{"formula": "orthorhombic perovskite LaGaO₃", "xc": "r2SCAN", "isotropic modulus of rigidity [GPa]": 89.0, "polycrystalline elastic modulus E [GPa]": 229, "isotropic transverse contraction ratio": 0.287, "single-crystal elastic constant C11 [GPa]": 289, "single-crystal elastic constant C12 [GPa]": 108, "single-crystal elastic constant C13 [GPa]": 113}
{"formula": "Heusler Ni2MnSn", "sg": "Fm-3m", "xc": "vdW-DF2", "cell parameter a [angstrom]": 6.221, "measured": "a = 6.052 Å (diffraction)"}
{"formula": "tetragonal ADA (NH₆AsO₄)", "xc": "PBE+D3", "remark": "of the electrons alone, at long wavelengths", "RI": 1.61, "birefringence δ": 0.102, "measured": "refractive index = 1.5777 (at 589 nm, in the basal plane)"}
{"formula": "KAg₂SbS₃", "sg": "#2", "xc": "r²SCAN+D3", "formation energy from the elements [eV atom⁻¹]": -0.5}
{"formula": "clinopyroxene LiCrGe₂O₆", "sg": "#14", "xc": "BEEF-vdW", "remark": "in its own antiferromagnetic order", "net magnetic moment μ [Bohr magnetons per atom]": 0.0}
{"formula": "perovskite KNiF₃", "sg": "#221", "xc": "BEEF-vdW", "isotropic modulus of rigidity [GPa]": 37.6, "polycrystalline elastic modulus E [GPa]": 95.3, "isotropic transverse contraction ratio": 0.268, "single-crystal elastic constant C11 [GPa]": 124, "single-crystal elastic constant C12 [GPa]": 40.3, "single-crystal elastic constant C13 [GPa]": 40.3, "measured": "shear modulus = 45.6 GPa (VRH average of elastic constants of Rousseau et al.), Poisson's ratio = 0.273 (perovskite, 298 K, Hill average of measured single-crystal constants, ultrasonic pulse)"}
{"formula": "B2 YAu", "xc": "PBE+D3", "formation energy from the elements [eV atom⁻¹]": -0.9}
{"formula": "pyrochlore Sn₂Ta₂O₇", "xc": "rVV10", "calculated min. direct gap [eV]": 1.67}
{"formula": "Ca₂CuO₃", "sg": "#71", "xc": "PBE", "single-crystal elastic constant C33 [GPa]": 245, "single-crystal elastic constant C44 [GPa]": 99.5, "single-crystal elastic constant C66 [GPa]": 32.9}
{"formula": "YVO₄", "sg": "#141", "xc": "revPBE+D3", "remark": "of the electrons alone, at long wavelengths", "RI": 2.05, "birefringence δ": 0.200, "measured": "refractive index = 1.98 (zircon type, at 589 nm, synthetic), size of the birefringence = 0.23 (tetragonal, single crystal, at 589 nm)"}
{"formula": "pyrite-type NiS2", "sg": "Pa-3", "xc": "HSE06", "mean atomic volume [Å³ per atom]": 16, "measured": "volume = 15.32 Å³/atom (295 K, diffraction)"}
{"formula": "AuBe5-type ZrNi5", "sg": "F-43m", "xc": "r2SCAN", "spin contribution to the Zr magnetic moment [μ_B]": 0.12, "spin contribution to the Ni magnetic moment [μ_B]": 0.71}
{"formula": "C15 ZrMo₂", "sg": "#227", "xc": "PBE+D3", "isotropic modulus of rigidity [GPa]": 61.4, "polycrystalline elastic modulus E [GPa]": 167, "isotropic transverse contraction ratio": 0.361, "single-crystal elastic constant C11 [GPa]": 270, "single-crystal elastic constant C12 [GPa]": 165, "single-crystal elastic constant C13 [GPa]": 165, "measured": "shear modulus = 66.1 GPa (C15 Laves, polycrystal, sample with 5% Mo, corrected for porosity, ultrasonic pulse-echo)"}
{"formula": "Co₂Al₅", "sg": "#194", "xc": "PBE0", "net magnetic moment μ [Bohr magnetons per atom]": 0.0}
{"formula": "cubic BP", "xc": "revPBE+D3", "mean atomic volume [Å³ per atom]": 11, "measured": "volume = 11.68 Å³/atom (diffraction)"}
{"formula": "Cu6Sn5", "sg": "C2/c", "xc": "vdW-DF2", "isotropic modulus of rigidity [GPa]": 18.2, "polycrystalline elastic modulus E [GPa]": 48.8, "isotropic transverse contraction ratio": 0.338, "single-crystal elastic constant C11 [GPa]": 79.5, "single-crystal elastic constant C12 [GPa]": 38.6, "single-crystal elastic constant C13 [GPa]": 34.9, "measured": "shear modulus = 35.9 GPa (ultrasonic pulse-echo), Young's modulus = 85.56 GPa (293 K, static compression test), Poisson's ratio = 0.31 (ultrasonic pulse-echo)"}
{"formula": "orthorhombic BaBr2", "sg": "Pnma", "xc": "HSEsol", "calculated min. direct gap [eV]": 5.28}
{"formula": "B₄C", "sg": "#8", "xc": "vdW-DF3-opt2", "compressional wave velocity v_p [km s⁻¹]": 14.1, "transverse sound velocity [km s⁻¹]": 8.83, "Debye characteristic temperature [K]": 1493, "measured": "B4C (R-3m): transverse speed of sound = 8.7 km/s (ceramic, hot-pressed, 99.5% dense), Debye temperature = 1370 K (calorimetric); B4C (rhombohedral, R-3m): longitudinal speed of sound = 13780 m/s (300 K, near B4C)"}
{"formula": "half-Heusler TiNiSb", "xc": "rev-vdW-DF2", "spin contribution to the Ti magnetic moment [μ_B]": 0.00}
{"formula": "B2 LuIr", "xc": "AM05", "formation energy from the elements [eV atom⁻¹]": -0.8, "measured": "formation enthalpy = -171 kJ/mol, or -0.886 eV/atom (298 K, high temperature calorimetry)"}
{"formula": "erlichmanite (OsS₂)", "xc": "rev-vdW-DF2", "mean atomic volume [Å³ per atom]": 15, "measured": "volume = 14.79 Å³/atom (diffraction)"}
{"formula": "delta-NaAsSe₂", "xc": "optB86b-vdW", "formation energy from the elements [eV atom⁻¹]": -0.5}
{"formula": "monoclinic CrCl₃", "xc": "revPBE+D3", "remark": "D3 may have made this false", "spin contribution to the Cr magnetic moment [μ_B]": 2.63, "measured": "CrCl3 (vacancy-ordered CdCl2 type): ordered moment = 3 μB (for Cr)"}
{"formula": "CaTi2O4-type MgCr₂O₄", "xc": "r²SCAN+D4", "mean atomic volume [Å³ per atom]": 9, "measured": "MgCr2O4 (Fd-3m): volume = 10.32 Å³/atom (293 K, diffraction)"}
{"formula": "BiTeI", "sg": "#156", "xc": "RPBE", "remark": "it relaxed far from the starting structure; the highest polar mode's", "zone-center transverse-optic mode frequency ω_TO [cm^-1]": 141}
{"formula": "Cs₂CdSn₃Se₈", "sg": "#19", "xc": "optB86b-vdW", "mean atomic volume [Å³ per atom]": 33, "measured": "volume = 33.44 Å³/atom (293 K, diffraction)"}
{"formula": "B2 MgAg", "sg": "#221", "xc": "revTPSS", "formation energy from the elements [eV atom⁻¹]": -0.2, "measured": "formation enthalpy = -9.2 kcal/mol (298 K)"}
{"formula": "diamond-cubic Ge", "xc": "SCAN", "isotropic modulus of rigidity [GPa]": 54.1, "polycrystalline elastic modulus E [GPa]": 130, "isotropic transverse contraction ratio": 0.201, "single-crystal elastic constant C11 [GPa]": 125, "single-crystal elastic constant C12 [GPa]": 46.1, "single-crystal elastic constant C13 [GPa]": 46.1, "measured": "shear modulus = 53 GPa, Young's modulus = 130 GPa, Poisson's ratio = 0.27 (diamond, 300 K), C11 = 128.53 GPa (single crystal, 293 K, high purity), C12 = 47.9 GPa (diamond, single crystal)"}
{"formula": "pyrite-type MnS₂", "xc": "RPBE", "remark": "in its own antiferromagnetic order", "net magnetic moment μ [Bohr magnetons per atom]": 0.0}
{"formula": "SrAl2O4", "sg": "P21", "xc": "revTPSS", "cell parameter a [angstrom]": 5.178, "b [angstrom]": 8.837, "c lattice constant [angstrom]": 8.478, "lattice parameter β [deg]": 93.46, "measured": "a = 8.447, b = 8.816, c = 5.163 Å (diffraction, on the paper's own axes)"}
{"formula": "Rb₃Sb₂Br₉", "sg": "#164", "xc": "B3LYP", "calculated min. direct gap [eV]": 3.11, "measured": "optical gap = 2.48 eV"}
{"formula": "monoclinic LaPO₄", "xc": "PBE, Reuss's bound, as under hydrostatic pressure", "bulk elastic modulus [GPa]": 98, "measured": "bulk modulus = 125 GPa (single crystal, high-pressure single-crystal X-ray diffraction)"}